First-principles data

InGa2N3 (I-4m2), -2% uniaxial strain along [001] | DFT-PBEsol | unit-cell parameter a 3.308 Å | lattice constant c 13.79 Å | volumetric mass density 6.521 g cm⁻³ | mean NN distance 1.988 Å | d_min(N–first shell) 1.958 Å | longest N–X distance (X = first-shell neighbor) 2.128 Å
trigonal ordered Ga0.5Al0.5As0.5Sb0.5 (P3m1) | DFT-PBE | unit-cell parameter a 4.211 Å | lattice constant c 6.951 Å | volumetric mass density 4.564 g cm⁻³ | mean NN distance 2.549 Å
CsCl-type AlFe | DFT-PBEsol | density of states within about 0.2 eV of the Fermi energy 1.122 states/eV per atom | average electron speed at the Fermi level 3.039 10⁵ m/s | spin polarization near E_F -76.30 % | largest local magnetic moment (spin contribution) 0.759 Bohr magnetons; vs experimental value: ordered moment = 0 μB (for Fe)
rhombohedral ordered Sn0.5Si3Ge1.5C2 (R3m) | GFN1-xTB (tight binding) (remark: doubtful: it relaxed to a cell whose proportions differ from the given one's by over 8%) | cell volume per atom 15.9 Å^3/atom
trigonal Te | r²SCAN+rVV10 (remark: without LO-TO splitting) | maximum zone-center phonon frequency (no LO-TO splitting) 137 1/cm; vs experimental value: highest zone-centre phonon = 142 cm⁻¹ (Raman)
TaNbAl6 (C2/m), at 8 GPa | DFT-PBEsol | unit-cell parameter a 9.180 Å | cell length b 3.761 Å | lattice constant c 7.521 Å | volumetric mass density 6.110 g cm⁻³ | mean NN distance 2.657 Å | d_min(Al–first shell) 2.656 Å
CdHg2Zn2Te5 (Imm2) | PET-OMAD-S+D3(BJ) (machine-learned potential) | softest optical mode frequency at q = 0 (negative if unstable) 10.47 1/cm
monoclinic TaFeO2Se2 (P2/m) | LDA+U | magnetic moment 0.00 Bohr magnetons per atom